DFT results

formula, symmetry, system, functional, remark, result, experimental value
ordered In0.5Al0.5As0.5Sb0.5, Pmm2, -, WC, doubtful: the gap is so narrow that the bands may be crossed or inverted, calculated band gap 0.11 eV, -
NiAs-type MgTe, P63/mmc, -1.5% biaxial strain in the (11-20) plane, AM05, -, lowest optical phonon at the zone centre (negative if imaginary) 97.18 cm⁻¹; mean electronic relative permittivity 9.034; long-wavelength refractive index (mean over directions) 3.006, -
GaSb3STe5, R3m, at a pressure of 2 GPa, rVV10, -, volume 29.5 Å³ per atom, -
ordered ZrS0.4Se1.2Te0.4, P3m1, -, rVV10, -, elastic constant C33 43.53 GPa; elastic constant C44 10.82 GPa; Poisson's ratio (Hill average) 0.248, -
AlZnRh2, Fm-3m, -1% axial strain in the [001] direction, MACE-MPA-0 (machine-learned potential), -, lowest optical phonon at the zone centre (negative if imaginary) 185.3 cm⁻¹, -
Cu4PbSrO4, I-4m2, -, LDA (VWN), -, calculated band gap 1.31 eV, -
Sc3S2, R-3m, "uniaxially strained by +2.4% along [0001], zero transverse strain", LAK, -, density of states within about 0.2 eV of the Fermi level 0.784 states/eV per atom, -
VGeBi, I4mm, -, N12, -, volume 18.7 Å³ per atom, -
NbNi2, P6/mmm, at 12 GPa, MS0, -, density of states within about 0.2 eV of the Fermi level 1.239 states/eV per atom; mean Fermi velocity 3.534 10⁵ m/s, -
SnBaS3, R-3c, -, PBEsol+D3, -, calculated band gap 0.27 eV, -
Ga2AgMo, P4/mmm, -, hybrid DFT (HSE06), -, density of states within about 0.2 eV of the Fermi level 0.378 states/eV per atom; shear modulus (Hill average) 64.42 GPa; Young's modulus (Hill average) 169.1 GPa; elastic constant C11 217.3 GPa; elastic constant C12 114.3 GPa; elastic constant C13 120.4 GPa, -
BaCaCdSb2, Cmc21, -, DFT (PBEsol), -, shear modulus (Hill average) 23.87 GPa; Young's modulus (Hill average) 59.24 GPa; Poisson's ratio (Hill average) 0.241; longitudinal speed of sound in a polycrystal 3.552 km/s; transverse speed of sound in a polycrystal 2.075 km/s, -
NbHfGe2, Imm2, -, PET-OMat-S (machine-learned potential), -, formation energy -0.23 eV per atom, -
Al2InB2N5, Imm2, -, MACE-MPA-0+D3(BJ) (machine-learned potential), without LO-TO splitting, highest zone-center phonon frequency 886 cm⁻¹, -
AgLiAu6, Cmmm, +0.75% axial strain in the [010] direction, DFT (PBEsol), -, lowest optical phonon at the zone centre (negative if imaginary) 54.15 cm⁻¹, -
CoC2N2S2, C2/m, -, optB88-vdW+U, -, calculated band gap 1.21 eV, "band gap = 3.2 eV (powder, diffuse reflectance)"